In experiments on CoAl (Pm-3m), a = 2.88 Å (β, B2, CsCl type, phase in Co-Al-W alloys). Calculations on B2 CoAl (Pm-3m) with optB86b-vdW yield an a-axis lattice constant of 2.836 Å. Experimentally, Bi12O20Ti (I23) has a = 10.188 Å (X-ray diffraction). With PBE+D3, we obtain for sillenite-type Bi₁₂O₂₀Ti an a-axis lattice constant of 10.196 Å. In experiments on TlBiTe2 (R-3m), a = 4.526, c = 23.116 Å (CsCl2I type). Calculations on TlBiTe2 (R-3m) with LDA yield an a-axis lattice constant of 4.464 Å and a lattice parameter c of 22.648 Å. In the lab, GeRu (P213) shows a = 4.846 Å (FeSi type, x-ray diffraction). Calculations on FeSi-type GeRu with HSEsol yield an a-axis lattice constant of 4.792 Å. Experimentally, AlO(OH) (Pmn21) has a = 2.832, b = 4.224, c = 4.713 Å (diffraction, on the paper's own axes). With B3LYP, we obtain for δ-aluminum oxyhydroxide (Pmn2₁) an a-axis lattice constant of 2.841 Å, a unit-cell parameter b of 4.288 Å and a lattice parameter c of 4.774 Å. With PBE0, we obtain for H₂Mg₇O₁₆Si₄ (C2) an a-axis lattice constant of 10.205 Å, a unit-cell parameter b of 11.601 Å, a lattice parameter c of 5.667 Å and an interaxial angle β of 126.41 degrees. In the lab, AlC3Nb4 (P63/mmc) shows a = 3.123, c = 24.109 Å (413 MAX phase). Calculations on AlC₃Nb₄ MAX phase with vdW-DF2 yield an a-axis lattice constant of 3.210 Å and a lattice parameter c of 24.594 Å. Experiment gives BiOI (P4/nmm) a = 3.984, c = 9.128 Å (tetragonal). Calculations on tetragonal bismuth oxyiodide with vdW-DF-cx yield an a-axis lattice constant of 3.993 Å and a lattice parameter c of 9.114 Å.